PBE predicts that Ti3MoSi8 (space group Imm2) has an average DOS within approximately ±0.4 eV of the Fermi level of 0.424 states/eV per atom. PBE+D3(BJ) predicts that a neutral S interstitial in 1T-TiS₂ (space group P3̄m1, #164) (+1.5% biaxial strain in the (0001) plane, 27-atom supercell) (remark: doubtful: the average over energy may be far from the value at the Fermi level itself, and can even change the other way) has an average DOS within approximately ±0.4 eV of the Fermi level of 0.211 states/eV per atom. WC gives the (111) face of fluorite-type LaH₂ (space group Fm3̄m, #225) (t_film = 9.7 Å) an average DOS within approximately ±0.2 eV of the Fermi level of 0.201 states/eV per atom. PBE gives the (010) surface of CdHgZnTe3 (space group Imm2) (6.7 Å film) an electron affinity χ of 3.77 eV. PET-OMAD-S (machine-learned potential) predicts that the (112̄0) face of WC (space group P6₃mc, #186) (t_film = 9.4 Å) has a γ_surf of 2.15 J m⁻². Experiment gives WC (P-6m2) a mean surface energy of 2.8 J/m². LDA predicts that a sheet of BiInSe3 (space group C2/m) (2 layers) has a calculated bandgap energy of 0.45 eV. In the lab, BiInSe3 (alloy, R-3m) shows a band gap of 0.85 eV (film, optical). PBE predicts that the (010) surface of Y2Sc3N5 (space group Immm) (9.3 Å film) (remark: doubtful: it includes the strain energy of another functional's geometry) has a γ_surf of 0.98 J m⁻². LDA predicts that In6Ga6TeS2Se9 (space group P31m) (remark: doubtful: it includes the strain energy of another functional's geometry) has a ΔH_mix relative to In₂Ga₂SSe₃ (P3m1) and In₂Ga₂TeSe₃ (P3m1) of -5.154 meV/atom.